Within PBEsol+D3(BJ), wurtzite AlN (P63mc) (remark: doubtful: it includes the strain energy of another functional's geometry) is found to have a formation energy of -1.58 eV per atom. When it is measured, the formation enthalpy is -76.1 kcal/mol (298 K, dissociation pressure).
Within r2SCAN+SOC, orthorhombic PtSi (Pnma) (remark: doubtful: it includes the strain energy of another functional's geometry) is found to have a formation energy of -0.66 eV per atom. When PtSi (Pnma) is measured, the formation enthalpy is -120 kJ/mol, or -0.62 eV/atom (298.15 K).
Within SCAN, Cr2 Hf3 N8 Ti3 (Immm) (remark: doubtful: it includes the strain energy of another functional's geometry) is found to have a formation energy of -1.71 eV per atom.
Within SCAN, Al2 N5 Sc3 (Immm) (remark: doubtful: it includes the strain energy of another functional's geometry) is found to have a formation energy of -1.80 eV per atom.
Within SevenNet-l3i5 (machine-learned potential), a nanosheet of Hf1 S1 Te1 (P3m1) (number of layers: 1) (remark: doubtful: it includes the strain energy of another functional's geometry) is found to have a formation energy of -1.20 eV per atom.
Al1 In2 Sb3 (I-4m2) was studied in MACE-MPA-0 (machine-learned potential), where its formation energy equals -0.13 eV per atom.
Ga8 S1 Se6 Te1 (Cm) was studied in PBE+D3(BJ), where its formation energy equals -0.53 eV per atom.
Within r²SCAN, Cu2 Hf1 Zr3 (Cm) (remark: doubtful: it includes the strain energy of another functional's geometry) is found to have a formation energy of -0.08 eV per atom.
Within r²SCAN, Hf1 Nb1 O8 Ti2 (P422) (remark: doubtful: it includes the strain energy of another functional's geometry) is found to have a formation energy of -3.25 eV per atom.
Within PET-MAD-S 1.6 (machine-learned potential), zinc-blende GaSb is found to have a formation energy of -0.24 eV per atom. In the lab, GaSb (F-43m) shows a formation enthalpy of -41.9 kJ/mol.
Within GGA-PBE, O4 Pb1 Ru1 (P-421m) is found to have a formation energy of -0.90 eV per atom.
Mo2 P4 Ta1 W1 (Pmm2) was studied in PET-OMAD-S (machine-learned potential), where its formation energy equals -0.76 eV per atom.
Al1 Ga5 P6 (Cm) was studied in GGA-PBE, where its formation energy equals -0.46 eV per atom.
Ge1 O4 Si1 (P-421m) was studied in GGA-PBEsol, where its formation energy equals -2.23 eV per atom.
3C-SiC was studied in DFT-LDA (remark: doubtful: it includes the strain energy of another functional's geometry), where its formation energy equals -0.26 eV per atom. Experimentally, it has a formation enthalpy of -65.3 kJ/mol, or -0.338 eV/atom (cubic, beta, 298.15 K).
ZnGeO3 (C2/c) was studied in PBE+D3(BJ) (remark: doubtful: it includes the strain energy of another functional's geometry), where its formation energy equals -1.55 eV per atom.
Within SevenNet-l3i5 (machine-learned potential), Sc2TaNbO8 (P2) is found to have a formation energy of -3.10 eV per atom.
Fe3NiB2 (Fmm2) was studied in GGA-PBEsol, where its formation energy equals -0.34 eV per atom.
Mo1 N2 W1 (Imm2) was studied in GGA-PBEsol (remark: doubtful: it includes the strain energy of another functional's geometry), where its formation energy equals -0.63 eV per atom.
As3 Fe4 S4 Sb1 (P1) was studied in GGA-PBE (remark: doubtful: it includes the strain energy of another functional's geometry), where its formation energy equals -0.40 eV per atom.
Al1 Ga1 La2 O6 (R-3) was studied in MACE-MPA-0 (machine-learned potential), where its formation energy equals -3.15 eV per atom.
TiNbSi4 (Amm2) was studied in GGA-PBEsol (remark: doubtful: it includes the strain energy of another functional's geometry), where its formation energy equals -0.59 eV per atom.
Mo1 Se4 Ta1 (Cm) was studied in optB88-vdW, where its formation energy equals -0.74 eV per atom.
HfPdSi (Pnma) was studied in PET-OMat-S+D3(BJ) (machine-learned potential), where its formation energy equals -1.00 eV per atom.